Computed values

Task: estimate the PBE+SOC result for a sheet of TiSe2.
Answer: electronic DOS in a window of about ±0.2 eV centered on the Fermi energy 0.307 states/eV per atom

Task: estimate the PBE0 result for cuprite (dicopper oxide) (biaxially strained by +2.4% in the (110) plane).
Answer: theoretical energy gap 2.7 eV
Experimentally, unstrained Cu2O (cuprite, Pn-3m) has a band gap of 2.06 eV.

Task: estimate the AM05 result for orthorhombic potassium yttrium tin oxide (KYSn2O6) in Amm2 (initial space group Amm2).
Answer: theoretical E_g^dir 2.202 eV

Q: What does LDA+U give for monoclinic indium copper oxide (InCu7O4) in C2/m (biaxially strained by -2% in the (001) plane)?
A: The theoretical energy gap is 0.5 eV.

Task: estimate the DFT (PBE) result for orthorhombic manganese tetraboride in Immm (non-spin-polarized).
Answer: electronic DOS in a window of about ±0.4 eV centered on the Fermi energy 0.300 states/eV per atom

Q: What does rigid-ion Morse (force field) give for orthorhombic zirconium orthosilicate in Pmma?
A: The cell volume per atom is 24 Å^3/atom.
As measured, ZrSiO4 (I41/amd) has a volume of 10.97 Å³/atom (diffraction).

Task: estimate the DFT (PBEsol) result for rhombohedral Al2AsP in R3m (biaxially strained by +3.6% in the (0001) plane).
Answer: lowest zone-centre optic mode frequency (negative when imaginary) 88.19 cm⁻¹ and average high-frequency dielectric constant 9.210

Q: What does r2SCAN+rVV10 give for rhombohedral AlAsIn3N3 in R3m (remark: doubtful)?
A: The electronic DOS in a window of about ±0.2 eV centered on the Fermi energy is 0.045 states/eV per atom.

Task: estimate the DFT (PBEsol) result for rhombohedral sodium tantalum niobium oxide (Na2TaNbO6) in R3 (remark: doubtful: the k-points may have missed a band edge, or a crossing of bands).
Answer: hole effective mass (harmonic mean over directions) 2.401 m_0

Q: What does DFT (PBEsol) give for rhombohedral aluminum vanadium germanide (AlVGe2) in R3m (under an applied pressure of 10 GPa)?
A: The lattice parameter a is 3.880 Å, the c is 14.97 Å, the volumetric mass density is 5.697 g/cm³, the average distance from each atom to its closest neighbor is 2.437 Å, the minimum distance from V to its nearest neighbors is 2.463 Å and the longest V–X distance (X = first-shell neighbor) is 2.638 Å.

Task: estimate the BLYP result for trigonal magnesium cadmium sulfide (MgCdS2) in P3m1 (under uniaxial strain of +3% in the [11-20] direction).
Answer: energy difference ΔE with respect to the unstrained lattice 3.761 meV per atom and σ (uniaxial, tension positive) 1.535 GPa

Q: What does AM05 give for a sheet of PtS2?
A: The conduction band minimum below the vacuum level is 4.4 eV.